[DFT-PBE] OsIn3 [P42/mnm]: calculated E_gap = 0.44 eV
[DD-r²SCANH with spin-orbit coupling] Mg2NbN3 [C2/c]: calculated E_gap = 1.30 eV
[DFT-HSE06] RuRa₂Br₆ [Fm-3m, No. 225]: calculated E_gap = 2.82 eV
[DFT-r2SCAN] As [P2/m, No. 10]: calculated E_gap = 0.00 eV [observed: As (amorphous): band gap 1.18 eV (300 K)]
[r²SCAN0] theta-Al2O3 [C2/m]: calculated E_gap = 8.05 eV [observed: band gap 7.4 eV (θ)]
[DFT-PBE] orthorhombic perovskite ScSmO₃ (remark: 4f levels left out): calculated E_gap = 4.42 eV [observed: ScSmO3 (Pnma): band gap 5.55 eV (film, ellipsometry)]
[DFT-PBE] ReNF [P2₁/c, No. 14]: calculated E_gap = 0.00 eV
[DD-r²SCANH] AlPO₄·H₂O [P1, No. 1]: calculated E_gap = 10.09 eV
[DFT-HSE06] SnLi₂F₆ [R-3, No. 148]: calculated E_gap = 7.69 eV
[DFT-HSE06] Cs3Ra2SbBr4 [R-3m]: calculated E_gap = 1.59 eV
[DFT-HSE06] CdAcCsTe₃ [Cmcm, No. 63]: calculated E_gap = 2.48 eV
[DFT-r2SCAN] AgSH [Ama2]: calculated E_gap = 1.37 eV
[DFT-HSE06] geversite (PtSb₂): calculated E_gap = 0.07 eV [observed: band gap 0.11 eV (pyrite)]
[DFT-r2SCAN] Pb₂IF₃ [C2, No. 5]: calculated E_gap = 3.66 eV
[DFT-r2SCAN] Ni₃Mn₂Ca [P6/mmm, No. 191]: calculated E_gap = 0.00 eV
[r²SCANh] YAP (AlYO₃): calculated E_gap = 7.20 eV